First-principles data

| crystal | symmetry | case | functional | remark | result | expt. |
|---|---|---|---|---|---|---|
| In3CuP2S2 | P-4m2, tetragonal | - | HSE06 | - | elastic constant C13 54.04 GPa; elastic constant C33 88.30 GPa; elastic constant C44 40.64 GPa; Poisson's ratio (Hill average) 0.303; longitudinal speed of sound in a polycrystal 4.815 km/s; transverse speed of sound in a polycrystal 2.559 km/s | - |
| chalcopyrite ZnGeAs2 | - | at 2 GPa | HSE06 | - | calculated smallest direct gap 1.164 eV | ZnGeAs2 (I-42d) at ambient pressure: band gap = 1.15 eV |
| Ti3N4 | R-3m, rhombohedral | - | PBEsol | - | shear modulus (Hill average) 70.93 GPa; Young's modulus (Hill average) 193.3 GPa; elastic constant C11 401.6 GPa; elastic constant C12 210.4 GPa; elastic constant C13 151.4 GPa; elastic constant C33 315.6 GPa | - |
| Bi3S3Te2 | I4/mmm, tetragonal | - | HSEsol | - | calculated band gap 0.00 eV | - |
| WYO4 | Cmmm, orthorhombic | -3% biaxial strain in the (001) plane | HSE06 | - | calculated band gap 0.00 eV | - |
| TiNbSi2 | Pmc21 | - | PBEsol | without LO-TO splitting | highest zone-center phonon 459 cm⁻¹ | - |
| Si2Se3 | R-3m | - | mBEEF | - | density of states within about 0.2 eV of the Fermi level 0.245 states/eV per atom | - |
| In4GaP5 | I-4 | -4.5% uniaxial strain along [100] | r²SCAN | without LO-TO splitting | highest zone-center phonon 361 cm⁻¹ | - |
| AlZn2La3 | P4/mmm, tetragonal | - | PBEsol | without LO-TO splitting | highest zone-center phonon 205 cm⁻¹ | - |
| HSbS2 | C2/m, monoclinic | - | mBJ | - | hole mass (harmonic mean over directions) 0.982 m_e | - |
| MoC | Cmcm, orthorhombic | at 8 GPa | r²SCAN | - | lowest optical phonon at the zone centre (negative if imaginary) 135.6 cm⁻¹ | - |
| Cd4PbS4Se | R3m | - | PBEsol | - | formation energy -0.54 eV per atom | - |
| CaCo2SiSb | I4mm | - | MACE-MPA-0 (machine-learned potential) | - | shear modulus (Hill average) 46.24 GPa; Young's modulus (Hill average) 116.5 GPa; elastic constant C11 147.3 GPa; elastic constant C12 46.73 GPa; elastic constant C13 57.55 GPa; elastic constant C33 113.5 GPa | - |
| MgGa2TiO6 | R3 | - | PBEsol | without LO-TO splitting | highest zone-center phonon 684 cm⁻¹ | - |
| WMoHfC2 | R3m, rhombohedral | - | PBEsol | - | resistivity times mean free path, ρλ (in the basal plane) 9.352 10⁻¹⁶ Ω m²; resistivity times mean free path, ρλ (along c) 8.825 10⁻¹⁶ Ω m²; Poisson's ratio (Hill average) 0.297; longitudinal speed of sound in a polycrystal 5.557 km/s; transverse speed of sound in a polycrystal 2.988 km/s; elastic Debye temperature 429.1 K | - |
| monoclinic BiBaO3 | C2/m, monoclinic | +2% biaxial strain in the (001) plane, other dimensions held | PBEsol | without LO-TO splitting | highest zone-center phonon 438 cm⁻¹ | unstrained BiBaO3 (monoclinic distorted perovskite, C2/m): highest zone-centre phonon = 570 cm⁻¹ (Raman scattering) |